Simulation summary

| crystal | space group | case | functional | calculated bandgap energy [eV] | lab value |
|---|---|---|---|---|---|
| TiMnIr2 | Fm-3m | - | DFT-PBE | 0.00 | - |
| Rb₂AgAs (rubidium silver arsenide) | No. 63 | - | evGW0 | 2.29 | - |
| RbCdZrF₇ (rubidium cadmium zirconium fluoride) | No. 11 | - | DFT-HSE06 | 7.77 | - |
| rucklidgeite (PbBi₂Te₄) | No. 166 | - | DFT-HSE06 | 0.79 | band gap 0.23 eV (an indirect gap, at 17 K, by angle-resolved photoemission, on a single crystal) |
| NaBaBO₃ | No. 12 | - | DFT-HSE06 | 5.53 | - |
| KScS₂ (potassium scandium sulfide) | No. 166 | - | DFT-r2SCAN | 2.13 | - |
| KAg₂As (potassium silver arsenide) | No. 141 | - | DFT-HSE06 | 0.75 | - |
| Fr3SnBr5 | Pnma | - | DFT-HSE06 | 3.84 | - |
| Cs2Co3Se4 | Ibam | - | DFT-r2SCAN | 0.76 | - |
| cubic Rb₂TeBr₆ | - | - | HSEsol | 2.47 | optical gap 2.0 eV (300 K, diffuse reflectance) |
| BaSrTiO₄ (barium strontium titanium oxide) | No. 4 | - | DFT-r2SCAN | 4.20 | - |
| CaBeO₂ (calcium beryllium oxide) | No. 14 | - | DFT-r2SCAN | 5.97 | - |
| Si(NH3)H4 | R3m | - | DFT-HSE06 | 6.28 | - |
| Ag2ZnCl4 | I-42m | - | HSEsol | 3.76 | - |
| LaCu(CN₂)S | No. 63 | - | HSEsol | 2.01 | - |
| Li3RhZn2 | P4/mmm | no spin | DFT-r2SCAN | 0.00 | - |
| Cs3LiSn4 | Cmc21 | - | DFT-HSE06 | 1.33 | - |
| Li₂EuTa₂O₇ (lithium europium tantalum oxide) | No. 139 | - | DFT-r2SCAN | 0.00 | - |
| AgCuS (silver copper sulfide) | No. 63 | - | DFT-HSE06 | 1.02 | AgCuS (room-temperature orthorhombic (beta), Cmc21): band gap 1.25 eV (powder, 300 K, diffuse reflectance) |
| Zr₅Sn₃Ge (zirconium tin germanide) | No. 193 | - | DFT-PBE | 0.00 | - |
| monoclinic Cu₂SiS₃ | No. 9 | spin-restricted | DFT-r2SCAN | 1.62 | Cu2SiS3 (Cc): band gap 2.56 eV (powder) |
| NaCl-type CsF | - | - | PBE0 | 7.91 | band gap 10.0 eV |
| Li₂CaSc₂O₅ (lithium calcium scandium oxide) | No. 8 | - | DFT-HSE06 | 5.71 | - |
| Ni₆Pa₂O₁₁ (nickel protactinium oxide) | No. 139 | - | r²SCAN+U | 2.38 | - |
| BaBeGe2Te6 | P1 | - | HSEsol | 1.21 | - |
| Al₂SiCN₂ | No. 160 | - | DFT-HSE06 | 2.72 | - |
| ordered Ba₁.₅Sr₀.₅CaWO₆ | No. 1 | - | DFT-r2SCAN | 3.41 | - |
| Cs₂ZrAs₂ (cesium zirconium arsenide) | No. 72 | - | r²SCAN+rVV10 | 0.87 | - |
| K2PtS2 | Immm | - | DD-r²SCANH with spin-orbit coupling | 2.95 | - |
| chalcopyrite AuInSe₂ | - | - | DFT-r2SCAN | 0.00 | - |
| delafossite LuAgO2 | R-3m | - | DFT-r2SCAN | 2.49 | - |
| Ti₂CdB₂ (titanium cadmium boride) | No. 187 | - | DFT-r2SCAN | 0.00 | - |